DFT results

compound, symmetry, system, functional, remark, result, lab value
CuAgHf, "P4/nmm, no. 129", -, optB86b-vdW, -, V/N 16.6 Å3/atom, -
LaSi2NbO8, "I-4, no. 82", -, SCAN+rVV10, -, hole effective mass (harmonic mean over directions) 1.213 m_0, -
CuAgCoTi, "P4mm, no. 99", -, r2SCAN+rVV10, -, electronic DOS in a window of about ±0.2 eV centered on the Fermi energy 0.859 states/eV per atom; average Fermi velocity 2.395 10⁵ m/s, -
AlGaMgS2Te2, "P1, no. 1", -, LDA, -, calculated band gap 1.65 eV, -
Ni2ZrSi2, "I4/mmm, no. 139", -, LDA, -, electronic DOS in a window of about ±0.2 eV centered on the Fermi energy 0.563 states/eV per atom, -
SnMo3Ti3Ge, "R3, no. 146", -, GGA-PBEsol, -, bulk modulus B 183 GPa, -
IrSrRbH6, "F-43m, no. 216", -, SevenNet-l3i5 (machine-learned potential), -, frequency of the lowest Γ-point optical mode (negative values denote imaginary frequencies) 77.21 1/cm, -
KBiF6, P312, -, HSE, -, electron effective mass m* 1.56 m_0, -
cassiterite (stannic oxide), -, -, SOGGA, -, V/N 12.2 Å3/atom, volume 11.92 Å³/atom (diffraction)
Al3Ga3P4Sb2, "Pmm2, no. 25", -, TASK, doubtful, electron effective mass m* 0.33 m_0, -
Y3Au2Ga, P4/mmm, +1.5% uniaxial strain along [100], HSE, -, frequency of the lowest Γ-point optical mode (negative values denote imaginary frequencies) 46.58 1/cm, -
CuGaSTe, P-3m1, -, r2SCAN+D3(BJ), -, electronic DOS in a window of about ±0.2 eV centered on the Fermi energy 0.619 states/eV per atom, -